DFT results

compound	symmetry	case	method	volume per atom [Å^3/atom]	observed
CaMg<sub>2</sub>Cu<sub>3</sub>As<sub>3</sub>	R3m, rhombohedral	-	HSE	18.7	-
AcNi<sub>2</sub>As<sub>2</sub>	I4/mmm, tetragonal	-	r²SCAN	18.7	-
As	P2/m, monoclinic	-	r²SCAN	25.8	As (R-3m): volume 21.33 Å³/atom (78 K, diffraction)
Sr2ScSbO6	C2/m	-	HSE	13.0	-
ScPtZn	P63/mmc	-	r²SCAN	16.8	-
KLiPtSe<sub>3</sub>	C2/m, monoclinic	-	GGA-PBE	27.3	-
Bi2CdSe4	C2/m	-	r2SCAN+rVV10	27.4	-
Nb<sub>3</sub>Ni<sub>8</sub>Al<sub>5</sub>	Pm-3m, cubic	-	GGA-PBE	13.2	-
MgFeO<sub>2</sub>	I4<sub>1</sub>/a, tetragonal	-	r2SCAN+U	9.8	-
Rb<sub>2</sub>AgCl<sub>4</sub>	I4/mmm, tetragonal	-	HSE	30.1	-
SrPtSi<sub>3</sub>	I4mm, tetragonal	-	r²SCAN	18.5	-
anti-PbO-type CoSe	-	-	r²SCAN	19.9	CoSe (P63/mmc): volume 15.12 Å³/atom (diffraction)
cesium indium iodide (CsInI2)	Amm2	-	r2SCAN+rVV10	42.1	-
Sr<sub>2</sub>LuTaO<sub>6</sub>	Fm-3m, cubic	-	r²SCAN	14.1	-
HfTaSe	P4/nmm, tetragonal	-	r2SCAN+rVV10	19.9	-
RbLiMnO<sub>2</sub>	C2/m, monoclinic	-	r²SCAN	14.0	-
TbPtSi	P6<sub>3</sub>/mmc, hexagonal	-	GGA-PBE	20.3	TbPtSi (Pnma): volume 18.48 Å³/atom (diffraction)
Na5LiO2S	P4/mmm	-	r2SCANh	18.2	-
Li2VCl4	Imma	-	r2SCAN+U+rVV10	19.6	-
LaP	P6<sub>3</sub>/mmc, hexagonal	-	GGA-PBE	27.3	LaP (Fm-3m): volume 27.18 Å³/atom (diffraction)
Rb<sub>2</sub>Co<sub>4</sub>O<sub>7</sub>	C2, monoclinic	-	r2SCAN+U	15.6	-
Cs<sub>2</sub>Li<sub>2</sub>HfTe<sub>4</sub>	C222, orthorhombic	-	r2SCAN+rVV10	37.1	-
NaC<sub>4</sub>	Cmcm, orthorhombic	NSP calculation	r2SCAN+rVV10	10.4	-
CsKCl	P4/nmm	-	r2SCAN+rVV10	51.5	-
Mn<sub>3</sub>Ru<sub>3</sub>AlAs<sub>2</sub>	P-62m, hexagonal	-	r²SCAN	14.5	-
Cs<sub>3</sub>NiO<sub>2</sub>(O<sub>2</sub>)	P-1, triclinic	-	r2SCAN+U	22.4	-
Ba<sub>3</sub>UO<sub>6</sub>	Fm-3m, cubic	-	r²SCAN	19.2	-
SrPtTe	F-43m, cubic	-	GGA-PBE	27.6	-
Cs<sub>3</sub>InH<sub>6</sub>	R-3m, rhombohedral	-	r²SCAN	22.9	-
cotunnite-type UO<sub>2</sub>	-	-	r²SCAN	12.9	UO2 (Fm-3m): volume 13.63 Å³/atom (diffraction)
CoFeCrO<sub>4</sub>	Imma, orthorhombic	-	r2SCAN+U	10.4	-
Fe<sub>2</sub>BrF<sub>5</sub>	P4/nbm, tetragonal	-	r2SCAN+rVV10	15.7	-